Formula	Space group	System	Theory	Volume [Å³ per atom]	lab value
LaGeAl	P-6m2	-	r2SCAN meta-GGA	23.7	LaGeAl (I41md): volume = 23.23 Å³/atom (diffraction)
ordered Sr0.5Ca0.5Te	R3m	-	DFT (PBEsol)	33.8	-
Sn7S2Se2Te3	C2/m	-	r2SCAN meta-GGA	28.7	-
Pd5Cu	P4/mmm	-	OFR2	14.1	-
Ag3In2GaO6	C2/m	-	SevenNet-l3i5 (machine-learned potential)	14.4	-
ordered ZnGePSb0.5As0.5	P1	-	DFT (PBEsol)	22.2	-
hexagonal ZnTe	P63mc	+0.75% [11-20] uniaxial strain	Stillinger-Weber (force field)	28.5	unstrained ZnTe (P63mc): volume = 27.59 Å³/atom (diffraction)
GaAl5P5As	Cm	-1% biaxial strain in the (001) plane	r2SCAN+D3(BJ)	20.3	-
ordered Cu2GeSe0.5S0.5Te2	Cm	-	r2SCAN+D3(BJ)-ATM	24.0	-
Ca2AlBiO6	I4/m	-	SevenNet-0 (machine-learned potential)	12.2	-
Ca3LaFe4C4	I4mm	-	r2SCAN meta-GGA	16.3	-
CsNaMg2SbAs	Imm2	-	r2SCAN meta-GGA	32.1	-